GGA-PBEsol run on AlGaScN3 (Cmc2_1), substitutional Y on the Sc site, 1 out of 4 finished: calculated widest band gap in the vicinity of the Fermi level = 2.743 eV, calculated electronic gap between occupied and empty levels = 2.743 eV
HSE run on AgY3Ca3S8 (R-3m), neutral antisite Ag on the Y sublattice, simulation box of 30 atoms finished: calculated widest band gap in the vicinity of the Fermi level = 0.699 eV, calculated electronic gap between occupied and empty levels = 0.419 eV
GGA-PBEsol run on K2NiF4-type Ca2SiO4, substitutional Ir on the Ca site, 1 out of 10 finished: calculated widest band gap in the vicinity of the Fermi level = 1.105 eV, calculated electronic gap between occupied and empty levels = 1.105 eV
DD-RSH-CAM run on TiSi5C6 (R3), substitutional In on the Ti site, 1 out of 4 finished: calculated widest band gap in the vicinity of the Fermi level = 1.924 eV, calculated electronic gap between occupied and empty levels = 0.770 eV, total spin magnetic moment of the cell = 1 μ_B, largest local spin magnetic moment μ_spin = 0.306 μ_B
DSH run on MgSnZn2O4 (Cm), Cd substituting for Zn (site 2 of 2), 1 in 8 finished: calculated widest band gap in the vicinity of the Fermi level = 2.437 eV, calculated electronic gap between occupied and empty levels = 2.437 eV
CAM-B3LYP run on β-InSe (P63/mmc), Sr substituting for In, 1 in 16 (remark: doubtful) finished: calculated widest band gap in the vicinity of the Fermi level = 2.483 eV, calculated electronic gap between occupied and empty levels = 2.483 eV [experiment: undoped InSe (P63/mmc): band gap = 1.34 eV (single crystal, 17 K, optical absorption edge)]
HSE12s run on SrGe2I6, neutral missing I atom (next to 3 Ge) in a sheet, simulation box of 27 atoms finished: calculated widest band gap in the vicinity of the Fermi level = 1.529 eV, calculated electronic gap between occupied and empty levels = 0.507 eV, total spin magnetic moment of the cell = 1 μ_B, largest local spin magnetic moment μ_spin = 0.133 μ_B
GGA-PBEsol run on HgZn3S4 (P-43m) finished: calculated widest band gap in the vicinity of the Fermi level = 1.250 eV, calculated electronic gap between occupied and empty levels = 1.250 eV
r²SCAN+D3(BJ) run on fergusonite LuNbO4 (C2/c), Ca substituting for Lu, 1 in 4 finished: calculated widest band gap in the vicinity of the Fermi level = 4.144 eV, calculated electronic gap between occupied and empty levels = 0.000 eV
DD-RSH-CAM run on Zr4Sr4O11 (P1), substitutional Y on the Zr site (site 4 of 4), 1 out of 8 finished: calculated widest band gap in the vicinity of the Fermi level = 2.761 eV, calculated electronic gap between occupied and empty levels = 0.993 eV, total spin magnetic moment of the cell = 1 μ_B, largest local spin magnetic moment μ_spin = 0.043 μ_B
GGA-PBEsol run on CdHgSeTe (P2) finished: calculated widest band gap in the vicinity of the Fermi level = 0.202 eV, calculated electronic gap between occupied and empty levels = 0.202 eV
HSE run on monoclinic AlNbO4 (C2/m), La substituting for Nb, 1 in 6 finished: calculated widest band gap in the vicinity of the Fermi level = 4.788 eV, calculated electronic gap between occupied and empty levels = 4.788 eV
HSE run on rhombohedral AlLaO3, substitutional Ni on the Al site, Ni doping level: 7.14% (remark: doubtful) finished: calculated widest band gap in the vicinity of the Fermi level = 1.755 eV [experiment: undoped AlLaO3 (perovskite, R-3c): band gap = 5.6 eV]
MN15 run on Zn4S2SeTe (Pmm2), neutral Se vacancy, 32-atom cell finished: calculated widest band gap in the vicinity of the Fermi level = 3.291 eV, calculated electronic gap between occupied and empty levels = 3.291 eV
r²SCAN run on AlInCaF6 (P312), substitutional Cu on the Ca site, 1 out of 6 finished: calculated widest band gap in the vicinity of the Fermi level = 3.265 eV, calculated electronic gap between occupied and empty levels = 1.021 eV
OFR2 run on Ag2B2MnO6 (R-3) finished: calculated widest band gap in the vicinity of the Fermi level = 1.574 eV, calculated electronic gap between occupied and empty levels = 1.574 eV